{"formula": "Al6P2As3Sb", "sg": "Cm", "xc": "PET-MAD-S 1.6 (machine-learned potential)", "average volume per atom [Å³ per atom]": 23.1}
{"formula": "SnSiO4", "sg": "I-4, no. 82", "xc": "PET-MAD-S 1.6 (machine-learned potential)", "average volume per atom [Å³ per atom]": 18.1}
{"formula": "TiPtSi2", "sg": "Pmn21", "xc": "DFT-PBE", "average volume per atom [Å³ per atom]": 14.6}
{"formula": "alpha-cristobalite SiO2", "xc": "non-SCC DFTB (tight binding)", "average volume per atom [Å³ per atom]": 13.5, "experimental value": "volume = 14.27 Å³/atom (296 K, diffraction)"}
{"formula": "HfTiTa2Si8", "sg": "Cm, no. 8", "xc": "DFT-r2SCAN", "average volume per atom [Å³ per atom]": 15.0}
{"formula": "MnCrGa2", "sg": "Fm-3m, no. 225", "xc": "PET-OMat-S (machine-learned potential)", "average volume per atom [Å³ per atom]": 13.6}
{"formula": "CoMnP", "sg": "Pnma, no. 62", "xc": "DFT-PBE", "average volume per atom [Å³ per atom]": 11.3, "experimental value": "volume = 11.68 Å³/atom (diffraction)"}
{"formula": "Mg3ZnI8", "sg": "P-3m1, no. 164", "xc": "rev-vdW-DF2", "average volume per atom [Å³ per atom]": 33.6}